DFT results

| Crystal | Space group | Case | measured | Functional | Volume [Å³ per atom] |
|---|---|---|---|---|---|
| KSc11Se16 | R-3m, no. 166 | - | - | r²SCAN | 26.6 |
| La23GdCu7AuO48 | P1, no. 1 | - | - | r2SCAN+U | 14.9 |
| Rb3LiHf11Te24 | P-1, no. 2 | - | - | r2SCAN+rVV10 | 34.0 |
| Ca3Ge4 | Immm, no. 71 | - | - | r²SCAN | 23.9 |
| ordered Mg2.8125Cd0.1875N2 | R3, no. 146 | - | - | HSEsol | 12.2 |
| MgCdZnF6 | P42nm, no. 102 | - | - | HSEsol | 12.2 |
| Gd7HfV7SiO32 | I222, no. 23 | - | - | HSE | 13.3 |
| Cs2Co6Ni9In13Sb4 | R-3m, no. 166 | - | - | r2SCAN+rVV10 | 19.6 |
| Sn16HTe16 | I4mm, no. 107 | ISPIN = 1 | - | r²SCAN | 31.9 |
| AgAsO3 | Fd-3m, no. 227 | - | AgAsO3 (Pca21): volume 13.57 Å³/atom (diffraction) | r²SCAN | 11.3 |
| MgTe | R-3, no. 148 | - | MgTe (P63mc): volume 32.42 Å³/atom (diffraction) | r2SCAN+rVV10 | 37.6 |
| MnAu6Al2 | C2/m, no. 12 | - | - | r²SCAN | 16.6 |
| Mg6PdTe35O78 | P1 | - | - | r²SCAN | 14.3 |
| Pd3Au2Hg2Cd4 | Cmmm, no. 65 | - | - | GGA-PBEsol | 17.9 |
| SrCeGd11Cu3O24 | P1, no. 1 | - | - | HSE | 13.9 |
| MgAgAs-type ErPdSb | - | - | - | r²SCAN | 23.1 |
| CaYPS | Pmmn | - | - | r²SCAN | 23.1 |
| Si7Se4S10 | Ibam, no. 72 | - | - | r2SCAN+rVV10 | 25.3 |
| IrIn3 | P42/mnm, no. 136 | - | - | r²SCAN | 22.5 |
| NaMn5Al4Si5O20(AsO4) | I-4c2 | - | - | r2SCAN+U | 9.9 |
| TiO2 | C2/m | - | TiO2 (P42/mnm): volume 10.40 Å³/atom (diffraction) | r2SCAN+U | 11.7 |
| K3Al2H6F3 | P63/m, no. 176 | - | - | r2SCAN+rVV10 | 19.5 |
| AgNb3F18 | R-3, no. 148 | - | - | r2SCAN+rVV10 | 13.4 |
| Cu2NS4 | C2/m, no. 12 | - | - | r2SCAN+rVV10 | 17.2 |
| AgCuAl2O4 | P-6m2 | - | - | HSE | 10.5 |
| Ra3LaPd4 | P21/m | - | - | r²SCAN | 31.1 |
| ordered W0.875Mo0.125Se2 | P-6m2, no. 187 | - | - | r2SCAN+rVV10 | 20.7 |
| ordered BeGe0.5Si0.5As2 | Pc, no. 7 | - | - | HSE | 19.3 |
| geikielite (MgTiO3) | R-3 | - | volume 10.26 Å³/atom (diffraction) | r2SCANh | 10.2 |
| Y2CdGa3Ge | P21/m, no. 11 | - | - | r²SCAN | 20.9 |
| Rb8PdI6 | Pm-3m | - | - | r2SCAN+rVV10 | 44.0 |
| Cs6Sb2Se7 | P-1 | - | - | HSE06+D3 | 39.3 |